Measurements on Cs2MgH4 (Pnma) find a volume of 23.59 Å³/atom (diffraction). DFT (PBEsol) predicts that Cs2MgH4 (I4/mmm) has an atomic volume of 18.7 A^3/atom.

r2SCAN meta-GGA predicts that tetragonal AcAgOSe (No. 129) (+0.5% biaxial strain in the (110) plane) has an ε(0) of 20.0.

Experiment gives unstrained NiSi2 (Fm-3m) a volume of 13.17 Å³/atom (diffraction). MACE-MPA-0 (machine-learned potential) predicts that CaF2-type nickel disilicide (+1% uniaxial strain along [110]) has an atomic volume of 13.5 A^3/atom.

r2SCAN meta-GGA gives RbK2H2F (I4/mmm) (+1.5% biaxial strain in the (001) plane, other dimensions held) a calculated E_gap of 4.18 eV.

MS0 predicts that AlNbO4 (P2/c) has a formation energy of -3.04 eV/atom.

r2SCAN+rVV10 predicts that orthorhombic nickel monosilicide (No. 62) (+2% uniaxial strain along [100]) has a D(E) averaged from about 0.2 eV below to about 0.2 eV above EF of 0.242 states/eV per atom, a strain-induced change in total energy of 2.962 meV atom⁻¹ and a σ (uniaxial, tension positive) of 3.903 GPa.

MACE-MPA-0 (machine-learned potential) gives tetragonal NaAg4Br5 (No. 139) (-0.8% biaxial strain in the (001) plane) an atomic volume of 25.3 A^3/atom.

r2SCAN meta-GGA gives monoclinic K2HgSiS3Se (No. 8) (remark: doubtful) a direction-averaged hole mass mh (harmonic mean) of 1.349 m₀.